{"formula": "beta-gallium sesquiselenide", "experiment": "bulk modulus = 51 GPa (powder, high-pressure X-ray diffraction)", "xc": "r²SCAN+rVV10", "K0 [GPa]": 38}
{"formula": "Sc5NCl8", "sg": "C2/m, monoclinic", "xc": "r²SCAN", "crystal density [g/cm3]": 3.00, "ΔE vs. competing phases [meV per atom]": 1, "cohesive energy (E_coh) [eV per atom]": 4.76, "density of states at the Fermi level [per eV per atom]": 0.28}
{"formula": "dicalcium cuprate", "sg": "Immm, orthorhombic", "xc": "r²SCAN+U", "remark": "without scattering by spins", "BTE-calculated LTC along the a axis at room temperature using r2SCAN+U [W/m·K]": 8.75, "lattice thermal conductivity along the b axis at room temperature (BTE, r2SCAN+U) [W/m·K]": 11.35, "κph ∥ c (300 K, BTE, r2SCAN with Hubbard U) [W/m·K]": 9.04, "maximum directional κL at room temperature from the r2SCAN+U phonon Boltzmann transport equation [W/m·K]": 11.35, "average κL at room temperature without isotope scattering (r2SCAN+U, phonon BTE) [W/m·K]": 9.84}
{"formula": "InZn2AgS4", "sg": "I-42m, tetragonal", "xc": "HSE06", "calculated Eg^dir [eV]": 2.21}